We ran r2SCAN on tetragonal Na2TiSi4O11 [I4] and found that its enthalpy of formation is -2.94 eV atom⁻¹.
When D022-TiGa3 is calculated with phonons alone in r2SCAN, at 300 K, the r2SCAN electron mean free path at 300 K is 12.7 nm.
When triclinic TlGe2SbSe6 [P1] is calculated with r2SCAN+rVV10, the volume is 28.4 Å³/atom.
When Li2NbN2 [P63/mmc] is calculated with r2SCAN (remark: the magnetic order is undecided), the magnetic moment is 0.00 μB per atom.
When cubic MgAl2Te4 (magnesium aluminum telluride) [Fd-3m] is calculated with G0W0@r2SCAN (with r2SCAN's spin-orbit coupling added), the calculated minimum direct band gap (G0W0+SOC) is 1.50 eV and the calculated difference between the direct and fundamental band gaps (G0W0+SOC) is 0.03 eV.
When rhombohedral ordered Cd0.5Zn0.5 [R-3m] is calculated with PBEsol, the mass density is 8.24 g/cm³ and the density of states at the Fermi energy is 0.31 per eV per atom.
When cubic LiCu2Si (lithium copper silicide) [Fm-3m] is calculated with PBEsol, the electrical resistivity of a square nanowire 8 nm wide at 300 K is 15.9 μΩ·cm.
We ran a learned potential, on a structure that the potential relaxed and DFT didn't on monoclinic KBSe2 [C2/m] and found that its equilibrium volume V0 from ML force field relaxation only (no DFT relaxation) is 25.33 Å³/atom, its MLFF formation energy E_form of the MLFF-optimised structure without DFT re-optimisation is -0.717 eV atom⁻¹ and its MLIP energy above competing phases (MLIP-relaxed structure, no DFT relaxation) is 50 meV per atom.
We ran r2SCAN on monoclinic CaAc2O3Te [C2/m] and found that its magnetic moment is 0.00 μB per atom.
When monoclinic BAsO3 [Cc] is calculated with r2SCAN, the static dielectric constant κ is 5.8.
We ran r2SCAN on Ga4AlN5 [Imm2] and found that its me* is 0.22 m0.
We ran r2SCAN on spinel zinc gallate and found that its r2SCAN high-frequency relative permittivity is 3.85. In experiments on it, the electronic permittivity is 3.78 (single crystal, infrared ellipsometry).